{"formula": "MgNbRuAl", "sg": "F-43m", "xc": "DFT-r2SCAN", "energy of formation [eV/atom]": -0.39}
{"formula": "BaYPdNiO5", "sg": "P4mm", "xc": "DFT-PBEsol", "volume [Å³/atom]": 12.7}
{"formula": "Mn-Rh-Bi compound MnRhBi3", "sg": "Cmmm", "xc": "DFT (LDA)", "net moment [μB/atom]": 0.80}
{"formula": "sodium indium bismuth iodide (Na2InBiI6)", "sg": "R3", "case": "-0.5% equibiaxial strain in (0001)", "xc": "DFT (LDA)", "hole mass (harmonic mean over directions) [m_e]": 0.489}
{"formula": "Ga4Al4P5As3", "sg": "Pmm2", "xc": "SevenNet-0 (machine-learned potential)", "shear modulus (Hill average) [GPa]": 32.42, "Young's modulus (Hill average) [GPa]": 84.97, "Poisson's ratio (Hill average)": 0.311, "Vickers hardness (empirical estimate) [GPa]": 4.895, "longitudinal speed of sound in a polycrystal [km/s]": 5.685, "transverse speed of sound in a polycrystal [km/s]": 2.980}
{"formula": "Mg-Au-Al compound Mg3Au4Al", "sg": "I4/mmm", "xc": "DFT-PBEsol", "energy of formation [eV/atom]": -0.56}
{"formula": "LiScPdGe", "sg": "P4222", "xc": "DFT (LDA)", "density of states within about 0.4 eV of the Fermi level [states/eV per atom]": 0.536}
{"formula": "VMoAlGe3", "sg": "Cm", "case": "on the lattice of VMoSiGe3", "xc": "DFT-HSE06", "density of states within about 0.4 eV of the Fermi level [states/eV per atom]": 0.339}
{"formula": "CuNb2Sb3", "sg": "P-4m2", "xc": "DFT-r2SCAN", "elastic constant C33 [GPa]": 238.7, "elastic constant C44 [GPa]": 82.52, "Poisson's ratio (Hill average)": 0.242, "longitudinal speed of sound in a polycrystal [km/s]": 5.236, "transverse speed of sound in a polycrystal [km/s]": 3.055, "elastic Debye temperature [K]": 372.7}
{"formula": "Fe-Co compound Fe4Co5", "sg": "I4/mmm", "xc": "DFT-PBEsol", "volume [Å³/atom]": 10.9}
{"formula": "Cr-Ru-Fe-Ga compound CrRuFeGa", "sg": "F-43m", "xc": "DFT-PBEsol", "density of states within about 0.2 eV of the Fermi level [states/eV per atom]": 0.898, "mean Fermi velocity [10⁵ m/s]": 1.486, "spin polarisation near the Fermi level [%]": 90.79, "largest spin moment on one atom [μB]": 1.241}
{"formula": "IrNiCu2", "sg": "C2/m", "case": "+2% biaxial strain in the (100) plane", "xc": "DFT-PBEsol", "density of states within about 0.2 eV of the Fermi level [states/eV per atom]": 1.092, "mean Fermi velocity [10⁵ m/s]": 2.615, "energy relative to the unstrained cell [meV/atom]": 13.51, "mean in-plane stress, positive in tension [GPa]": 8.484}
{"formula": "LaAlSiO", "sg": "P63mc", "case": "external pressure of 5 GPa", "xc": "mTASK", "theoretical band gap [eV]": 1.20}
{"formula": "molybdenum selenide (MoSe2)", "sg": "P-6m2", "case": "external pressure of 1 GPa", "experimental value": "MoSe2 (1H monolayer, P63/mmc): electron mass 0.8 m_e (monolayer, temperature dependence of Shubnikov-de Haas oscillation amplitude)", "xc": "revTPSS", "mean electron mass [m_e]": 0.61}
{"formula": "GeSc2HfO6", "sg": "P-6m2", "xc": "SevenNet-l3i5 (machine-learned potential)", "volume [Å³/atom]": 13.0}
{"formula": "CrMn2Pd", "sg": "Fm-3m", "case": "on the lattice of CrMn2Ni", "xc": "MS-B86bl", "remark": "doubtful", "density of states within about 0.2 eV of the Fermi level [states/eV per atom]": 0.753, "mean Fermi velocity [10⁵ m/s]": 3.740, "spin polarisation near the Fermi level [%]": -8.11, "largest spin moment on one atom [μB]": 3.652}
{"formula": "Ni2Pd2In5Bi", "sg": "P3m1", "xc": "DFT-r2SCAN", "density of states within about 0.2 eV of the Fermi level [states/eV per atom]": 0.397}
{"formula": "strontium telluride (SrTe3)", "sg": "P-421m", "xc": "DFT-PBEsol", "remark": "without LO-TO splitting", "top optical phonon [cm-1]": 156}
{"formula": "MoNbSeTe3", "sg": "P3m1", "case": "on the lattice of MoVSeTe3", "xc": "SOGGA", "density of states within about 0.4 eV of the Fermi level [states/eV per atom]": 0.559, "largest spin moment on one atom [μB]": 0.004}
{"formula": "Lu2Fe17", "sg": "R-3m", "xc": "MACE-MPA-0 (machine-learned potential)", "elastic constant C44 [GPa]": 69.68, "Poisson's ratio (Hill average)": 0.253, "longitudinal speed of sound in a polycrystal [km/s]": 4.949, "transverse speed of sound in a polycrystal [km/s]": 2.847, "elastic Debye temperature [K]": 396.6}
{"formula": "AgIn3Sb2Se2", "sg": "P-4m2", "xc": "MACE-MPA-0 (machine-learned potential)", "lowest optical phonon at the zone centre (negative if imaginary) [cm⁻¹]": 30.72}
{"formula": "SiBiTe3", "sg": "R-3", "xc": "PBEsol+D3(BJ)", "energy of formation [eV/atom]": -0.15}
{"formula": "Fe-Ir-Ni compound FeIrNi6", "sg": "P4/mmm", "xc": "DFT (LDA)", "elastic constant C13 [GPa]": 215.3, "elastic constant C33 [GPa]": 332.3, "elastic constant C44 [GPa]": 149.9, "largest spin moment on one atom [μB]": 2.750, "orbital moment of the most magnetic element [μB]": 0.049, "Poisson's ratio (Hill average)": 0.320}
{"formula": "ordered Si0.5Sn0.5", "sg": "P-4m2", "xc": "MS-B86bl", "volume [Å³/atom]": 27.3}
{"formula": "Rh-Pt-Ni-Ru compound Rh4Pt6NiRu", "sg": "P-1", "case": "in the Rh4Co6NiRu lattice", "xc": "DFT-HSE06", "theoretical band gap [eV]": 0.00}
{"formula": "orthorhombic AgCNS", "sg": "Pnnm", "case": "+2% uniaxial strain along [001]", "xc": "DFT-PBEsol", "hole mass (harmonic mean over directions) [m_e]": 0.856, "energy relative to the unstrained cell [meV/atom]": 0.290, "uniaxial stress, positive in tension [GPa]": 0.305}
{"formula": "gallium oxide (Ga6O)", "sg": "R-3m", "xc": "DFT-PBEsol", "remark": "without LO-TO splitting", "top optical phonon [cm-1]": 573}
{"formula": "In2Al5P5Sb2", "sg": "R3m", "xc": "MACE-MPA-0 (machine-learned potential)", "elastic constant C44 [GPa]": 27.89, "Poisson's ratio (Hill average)": 0.315, "Vickers hardness (empirical estimate) [GPa]": 4.672, "longitudinal speed of sound in a polycrystal [km/s]": 5.587, "transverse speed of sound in a polycrystal [km/s]": 2.906, "elastic Debye temperature [K]": 332.5}
{"formula": "HgPbSSe", "sg": "P2/m", "case": "external pressure of 4.5 GPa", "xc": "PET-MAD-S 1.6 (machine-learned potential)", "volume [Å³/atom]": 23.6}
{"formula": "Al7PSb6", "sg": "I-4m2", "xc": "DFT-PBEsol", "energy of formation [eV/atom]": -0.16}
{"formula": "moissanite-6H (SiC)", "experimental value": "SiC (cubic, F-43m): smallest direct gap 6.0 eV (300 K)", "xc": "r²SCAN0", "theoretical smallest direct gap [eV]": 5.192}
{"formula": "ordered GeS0.25Se1.5Te0.25", "sg": "P3m1", "case": "in the Pt4SSe6Te lattice", "xc": "HSE06+D3(BJ)", "remark": "doubtful: it relaxed to a cell whose proportions differ from the given one's by over 8%", "density of states within about 0.4 eV of the Fermi level [states/eV per atom]": 0.317}